DFT results

ZrTiTe<sub>4</sub> in P2/m, monoclinic by r2SCAN+rVV10 -> elastic shear modulus 20 GPa, elastic modulus 49 GPa
GdYH<sub>2</sub>O<sub>2</sub> in I-42d, tetragonal by r²SCAN -> enthalpy of formation -2.45 eV atom⁻¹
Li<sub>2</sub>In<sub>4</sub>AlAs<sub>3</sub>Se<sub>4</sub> in I-4m2, tetragonal by r2SCAN+rVV10 -> calculated smallest direct gap 0.87 eV
RbCuHfTe3 in Cmcm by HSE -> calculated smallest direct gap 0.32 eV
Cs<sub>4</sub>HgGa<sub>12</sub>Sb<sub>6</sub>P<sub>4</sub> in R3, rhombohedral by r²SCAN -> maximum directional lattice thermal conductivity at room temperature from the Boltzmann transport equation with r2SCAN 0.85 W m⁻¹ K⁻¹
Ti<sub>2</sub>NbZnB<sub>4</sub> in P-6m2, hexagonal by r²SCAN -> cell volume per atom 10.9 A^3/atom
Ba<sub>2</sub>C<sub>3</sub> in I-43d, cubic by r2SCAN, from the optical spectrum -> intraband plasma frequency 1.17 eV
tantalum carbide (TaC) in P6<sub>3</sub>/mmc, hexagonal by r2SCAN, from the Fermi surface -> average plasma frequency 3.93 eV; vs lab value: TaC (Fm-3m): plasma energy 7.9 eV (fit to optical phase data)
Zr3N4 in Cmcm by HSE -> calculated band gap 0.70 eV; vs lab value: Zr3N4 (phase not stated): band gap 2.2 eV (approximate value)
TiCoB in P-62m, hexagonal by r²SCAN -> cell volume per atom 10.1 A^3/atom
tristrontium tungstate (Sr<sub>3</sub>WO<sub>6</sub>) in P4<sub>3</sub>, tetragonal by r2SCAN+U -> cell volume per atom 14.5 A^3/atom
LiGaAlSnSb in R3m, rhombohedral by r2SCAN+rVV10 -> enthalpy of formation -0.24 eV atom⁻¹
AlSiP in Pmn21 by HSE06 with spin-orbit coupling where it matters, at 300 K -> HSE06 density-of-states hole mass m<sub>dh</sub> 0.87 m0
nickel monophosphide (NiP) in P6<sub>3</sub>/mmc, hexagonal by r2SCAN, from the Fermi surface -> average plasma frequency 6.49 eV
ZrSnO<sub>4</sub> in Pmn2<sub>1</sub>, orthorhombic by r²SCAN -> energy above the convex hull of competing phases 35 meV atom⁻¹
zinc chloride (ZnCl<sub>2</sub>) in P-3m1, trigonal by HSE06+D3 -> calculated smallest direct gap 5.99 eV, ρ<sub>calc</sub> 3.64 g/cm3, energy above the convex hull of competing phases 27 meV atom⁻¹; vs lab value: ZnCl2 (phase not stated): density 2.907 g/cm³ (298 K)